| compound | space group | case | experiment | functional | remark | result |
|---|---|---|---|---|---|---|
| orthorhombic CdF7Li2Mn | Imma | - | - | r²SCAN | - | largest spin moment on one atom 3.740 μB |
| Zr11VO24 | Pmm2 | +2% biaxial strain in the (001) plane | - | GGA-PBE | - | largest spin moment on one atom 0.728 μB; energy relative to the unstrained cell 13.47 meV/atom; mean in-plane stress, positive in tension 9.139 GPa |
| tetragonal Ca3CoFO4 | I4/mcm | - | - | r²SCAN | - | largest spin moment on one atom 2.900 μB |
| TiBr3 | - | sheet, +1.5% uniaxial strain along a shortest lattice vector | - | r²SCAN | - | largest spin moment on one atom 0.874 μB |
| cubic Ir4Mn3O12Sr | Im-3 | - | - | PBE+U | - | largest spin moment on one atom 4.220 μB |
| ScV3CdO8 | Cmc21 | - | - | PBE+U | - | largest spin moment on one atom 1.860 μB |
| cadmium chromium sulfide thiospinel | - | (001) biaxial strain, ε = +0.5% | unstrained CdCr2S4 (normal cubic spinel, Fd-3m): ordered moment = 3 μB (single crystal, for Cr, 2 K, SQUID magnetometry) | GGA-PBE | - | largest spin moment on one atom 2.723 μB; energy relative to the unstrained cell 0.292 meV/atom; mean in-plane stress, positive in tension 0.480 GPa |
| orthorhombic CFe2GdSi | Cmcm | - | - | PBE+U | - | largest spin moment on one atom 6.890 μB |
| tetragonal manganese telluride | I-4m2 | - | MnTe (NiAs type, P63/mmc): ordered moment = 5 μB (for Mn) | GGA-PBEsol | - | largest spin moment on one atom 4.005 μB |
| monoclinic MnO7Sb2Zn | C2 | [010] axis strained uniaxially by -0.8% | - | LDA | - | largest spin moment on one atom 4.647 μB; energy relative to the unstrained cell 0.092 meV/atom; uniaxial stress, positive in tension -0.252 GPa |
| tetragonal InSr3V4 | I4/mcm | - | - | GGA-PBE | - | largest spin moment on one atom 0.000 μB |
| Mn3WO6 | R3 | - | ordered moment = 4.4 μB (Ni3TeO6-type, for Mn, 5 K, neutron powder diffraction) | GGA-PBEsol | - | largest spin moment on one atom 4.212 μB |
| monoclinic As4Eu2Na4Sn | Cc | - | - | PBE+U | - | largest spin moment on one atom 6.750 μB |
| M'-type gadolinium tantalate | - | under biaxial strain of +3% in the (001) plane, other dimensions fixed | - | GGA-PBEsol | - | largest spin moment on one atom 6.788 μB; energy relative to the unstrained cell 20.75 meV/atom; mean in-plane stress, positive in tension 8.594 GPa |
| rhombohedral Br6GdNa3 | R3 | +1.5% strain along [0001], no Poisson relaxation | - | GGA-PBE | - | largest spin moment on one atom 6.765 μB; energy relative to the unstrained cell 0.463 meV/atom; uniaxial stress, positive in tension 0.362 GPa |
| trigonal thallium pyrovanadate | P-3m1 | - | - | PBE+U | - | largest spin moment on one atom 0.000 μB |
| tetragonal BiCl2PrTe2 | P4mm | - | - | r²SCAN | - | largest spin moment on one atom 1.886 μB |
| orthorhombic O8Ru2VW | Cmmm | in the unit cell of Hf2WVO8 | - | HSE | doubtful | largest spin moment on one atom 1.825 μB |
| Cl4MnNi | - | atomically thin sheet | - | GGA-PBEsol | - | largest spin moment on one atom 4.405 μB |
| cubic Al13Co4Si4 | F-43m | - | - | GGA-PBE | - | largest spin moment on one atom 0.000 μB |
| orthorhombic Nb2NiSn2 | Cmce | - | - | GGA-PBE | - | largest spin moment on one atom 0.000 μB |
| T-phase bismuth ferrite | - | (001) biaxial strain, ε = +1% | unstrained BiFeO3 (R3c): ordered moment = 3.8 μB (for Fe, approximate) | rev-vdW-DF2 | - | largest spin moment on one atom 3.667 μB; energy relative to the unstrained cell 1.499 meV/atom; mean in-plane stress, positive in tension 1.937 GPa |
| hexagonal Al3BC2Gd | P63mc | - | - | PBE+U | - | largest spin moment on one atom 6.880 μB |
| orthorhombic O6SrV2Y | Pmn21 | - | - | r²SCAN | - | largest spin moment on one atom 1.410 μB |
| orthorhombic lithium manganese phosphate | Pnma | [001] axis strained uniaxially by -1.5% | unstrained LiMnPO4 (olivine, Pnma): ordered moment = 4.29 μB (for Mn) | r²SCAN | not the ground state | largest spin moment on one atom 4.573 μB |
| orthorhombic Ge6Mn2Zr3 | Pmmn | - | - | GGA-PBE | - | largest spin moment on one atom 2.110 μB |
| cubic Ni4O8VZn | F-43m | - | - | PBE+U | - | largest spin moment on one atom 1.700 μB |
| monoclinic FeLa2NiO6 | P21/c | - | - | PBE+U | - | largest spin moment on one atom 4.070 μB |
| orthorhombic CdCrO2 | Cmmm | - | - | GGA-PBE | doubtful | largest spin moment on one atom 2.763 μB |
| Rb2KCrF7 | P4/mbm | - | - | r²SCAN | - | largest spin moment on one atom 1.960 μB |
| monoclinic Ag4Co2O5Rb2 | P21/c | - | - | r²SCAN | - | largest spin moment on one atom 2.490 μB |
| rhombohedral C3Cd2V5 | R-3m | - | - | GGA-PBE | - | largest spin moment on one atom 0.000 μB |